DFT results

Heusler ScCo2Sn, external pressure of 10 GPa
functional: optB88-vdW+SOC
calculated band gap: 0.0 eV

Cd3HgZn2Se6 [No. 156], with the lattice vectors of Cd3HgZn2S6
functional: LC-ωPBE
calculated band gap: 6.2 eV

SrO2 [No. 63], ε_biax = -1% in the (001) plane
functional: DFT (PBEsol)
calculated band gap: 2.6 eV

Nb5Ru [No. 123]
functional: HSEsol
calculated band gap: 0.0 eV

HgAl2Se2 [No. 166]
functional: MN15
calculated band gap: 3.6 eV

YScIn2N4 [No. 25], uniaxially strained by -3% along [001]
functional: DD-RSH-CAM
calculated band gap: 2.6 eV

Ga2S2Te [No. 109]
functional: PBE0
calculated band gap: 3.7 eV

ordered Ga0.8Al0.2N [No. 160]
functional: DFT (PBEsol)
calculated band gap: 2.0 eV
observed: Ga0.8Al0.2N (alloy, P63mc): band gap = 3.81 eV (film, photoluminescence peak)

PdNi2Ga [No. 123], ε_biax = +1.6% in the (110) plane
functional: MS-PBEl
calculated band gap: 0.0 eV

ordered Rb2S0.5Se0.5 [No. 166]
functional: ωB97X
calculated band gap: 6.7 eV

GeSb2S2Te2 [No. 160], strained +1.2% in shear between [11-20] and [0001]
functional: r2SCAN+rVV10
remark: doubtful: the gap is so narrow that the bands may be crossed or inverted
calculated band gap: 0.0 eV

NbTa2Mo [No. 216], with the lattice vectors of NbW2Mo
functional: DFT (PBEsol)
calculated band gap: 0.0 eV